DFT results

When Cs3AgAuI5 in Cc is calculated with DFT (r2SCAN), the calculated direct band gap is 2.55 eV and the calculated Eg^SOC is 2.44 eV.
When ZnPtTeO₆ in P312 is calculated with hybrid DFT (HSE06), the calculated direct band gap is 3.79 eV, the mass density is 7.89 g/cm³ and the ΔE vs. competing phases is -15 meV atom⁻¹.
We ran HSE06+D3 on CdAlCl4 in P-3 and found that its calculated direct band gap is 4.04 eV, its mass density is 2.91 g/cm³ and its ΔE vs. competing phases is 26 meV atom⁻¹.
We ran hybrid DFT (HSE06) on Cs₂NaInF₆ in Fm3̄m and found that its calculated direct band gap is 7.97 eV.
When ZnGa₂GeN₄ in I4̄2m is calculated with hybrid DFT (HSE06), the calculated direct band gap is 3.00 eV, the mass density is 6.10 g/cm³ and the ΔE vs. competing phases is 9 meV atom⁻¹. In experiments on ZnGa2GeN4 (alloy, P63mc), the band gap is 3.02 eV.
When Mo₃Se₂S₄ in Amm2 is calculated with hybrid DFT (HSE06), the calculated direct band gap is 2.05 eV.
We ran hybrid DFT (HSE06) on In₃AsSe₃ in Amm2 and found that its calculated direct band gap is 0.93 eV.
We ran hybrid DFT (HSE06) on Ra₂H₃Br in P3̄m1 and found that its calculated direct band gap is 3.51 eV.